We ran r2SCAN on GaNiCe (Pnma, orthorhombic) and found that its mean atomic volume is 18.3 Å³ per atom.
When Ta₂TiNaN₄ (R3̄m, rhombohedral) is calculated with r2SCAN, the mass density is 9.26 g/cm^3, the decomposition energy ΔEd (compound minus competing phases) is 78 meV per atom, the atomisation energy per atom is 6.41 eV atom⁻¹ and the DOS at EF is 0.38 per eV per atom.
We ran DD-r2SCANH with spin-orbit coupling on SrLaAlO4 (Cmcm) and found that its lowest direct band-to-band transition energy minus band gap in DD-r2SCANH is 0.00 eV.
When Ca3Cd2As2Se2 (R-3m) is calculated with r2SCAN+rVV10, the ΔEf is -1.44 eV atom⁻¹.
When MoWB (Fmmm, orthorhombic) is calculated with r2SCAN, the magnetization M is 0.00 μ_B/atom.
When the (111) surface of PbIn16Se7S16 (Cmm2) is calculated with r2SCAN (remark: perhaps lowered by a distortion), the specific surface energy is 0.45 J m⁻².
When Cd11Zn4InNTe15 (Cm) (no spin) is calculated with HSEsol, the theoretical min. direct gap is 1.18 eV and the mass density is 5.97 g/cm^3.
When Ti₂KSi₄O₁₂ (C2/m, monoclinic) is calculated with r2SCAN, the mean atomic volume is 12.5 Å³ per atom.
We ran r2SCAN on the (021) surface of RhMg₂B₆ (Pbam, orthorhombic) and found that its specific surface energy is 2.03 J m⁻².
When Mg₇Rb₂Te₈ (P4̄m2, tetragonal) is calculated with r2SCAN+rVV10, with faces that a learned potential relaxed and DFT didn't, the E_form of a 5 nm particle from MLFF-relaxed slabs not re-relaxed in DFT is -0.949 eV atom⁻¹.
We ran a hybrid's calculation of manganese's light (HSE06 ΔSCF on r2SCAN+U's structure, scaled to measurement) on MgZnPN3 (Cc) and found that its Eem(Mn²⁺) is 1.77 eV.
We ran HSE06 on CaNdGa3O7 (P21) and found that its mass density is 5.11 g/cm^3 and its decomposition energy ΔEd (compound minus competing phases) is 10 meV per atom.